We ran HSE06 on hexagonal CuKS (#194) and found that its calculated widest band gap in the vicinity of the Fermi level is 1.676 eV and its calculated E_LUMO − E_HOMO is 1.676 eV.

When Hf replacing Zr in tetragonal Ge2TaV2Zr (#99) (1 of 4 replaced) is calculated with PBEsol, the ΔE_sub is 0.2 eV.

We ran PBEsol on tetragonal Al2AuZr2 (#127) and found that its bulk modulus B_0 is 127 GPa.

When a (101)-oriented tetragonal Br6Tl2W surface (#87) (17.6 Å thin film) is calculated with r2SCAN, the work function φ is 4.6 eV.

When trigonal CGa6Ta10 (#162) is calculated with r²SCAN+SOC, the density of states N(E) averaged over approximately E_F ± 0.4 eV is 0.429 states/eV per atom.

We ran HSE06 on a (100)-oriented tetragonal BaCuPdSb2 surface (#129) (9.3 Å thin film) (remark: doubtful: it includes the strain energy of another functional's geometry) and found that its surface energy γ is 0.7 J m⁻².

When K2MgH4 (I4/mmm) is calculated with PBEsol, the cell volume per atom is 15 Å³ per atom. Experiment gives it a volume of 15.82 Å³/atom (diffraction).

We ran r2SCAN on a neutral La self-interstitial in rhombohedral H4La2Po (#166) (49 atoms/cell) and found that its displacement d_max of the most displaced host atom is 0.862 Å.